Calculated properties

1. IrBiP (P21/c, No. 14), (110)-oriented surface, 8.6 Å film: HSE12s calculated E_gap 0.00 eV
2. HgZn2S3 (Imm2, No. 44), (100)-oriented surface, 5.8 Å film: HSE06 calculated E_gap 2.80 eV
3. La2CoSi (R3m, No. 160), (11-20)-oriented surface, 4.0 Å film: HSE06 calculated E_gap 0.00 eV
4. YScGa (P4/nmm): HSEsol calculated E_gap 0.00 eV
5. stibnite Sb2S3 (Pnma): HSEsol calculated E_gap 1.75 eV [measured: band gap = 1.7 eV (orthorhombic, 300 K)]
6. molybdenum disilicide (Pnma, No. 62), (001)-oriented surface, 16.7 Å film: TASK calculated E_gap 0.00 eV
7. Bi2AsS2 (C2/m, No. 12): HISS calculated E_gap 0.94 eV
8. ZrTaSi (I4/mmm): LDA calculated E_gap 0.00 eV
9. KClF6 (R-3, No. 148): LDA calculated E_gap 3.32 eV
10. Ir2ZnGa (Cmmm, No. 65): LDA calculated E_gap 0.00 eV
11. V (Im-3m), (111) surface, 7.7 Å film: HSE06 calculated E_gap 0.00 eV [measured: bulk V (Im-3m): band gap = 0 eV (a metal, no gap)]
12. Mg2Pd6B (Fm-3m): HSE06 calculated E_gap 0.00 eV
13. Rb2LiAlH6 (Fm-3m), (110) surface, 8.4 Å film: HSE06 calculated E_gap 2.96 eV
14. Ni2InGa2, thin (10-10)-oriented layer, about 11 Å thick (on the ordered crystal's own axes): HSE06 calculated E_gap 0.00 eV
15. Zr4Au4Al3Ga (P-43m, No. 215): DD-r²SCANH calculated E_gap 0.96 eV
16. SnTe3 (P4/nmm, No. 129), (100)-oriented surface, 8.8 Å film: HSE06 calculated E_gap 0.00 eV
17. RuPt3, (110) film, about 10 Å thick ({100} on the underlying cubic axes): HSE06 calculated E_gap 0.00 eV
18. Ru3Co3Ni2Al4 (P2/m, No. 10), (100)-oriented surface, 12.1 Å film: r2SCAN calculated E_gap 0.00 eV
19. Cu2Ag7 (P-31m): HSE06 calculated E_gap 0.00 eV
20. ScPdAg (I4mm): HSE06 calculated E_gap 0.00 eV
21. lutetium oxyfluoride (R-3m, No. 166): DD-RSH-CAM+SOC calculated E_gap 8.79 eV
22. CdSbO2F (P21/m): rVV10 calculated E_gap 2.10 eV
23. BeHgS2 (R3m, No. 160), (11-20)-oriented surface, 3.7 Å film: LDA+SOC calculated E_gap 2.29 eV
24. CaCoSb2 (P4/nmm, No. 129), (100)-oriented surface, 8.5 Å film: HISS calculated E_gap 0.00 eV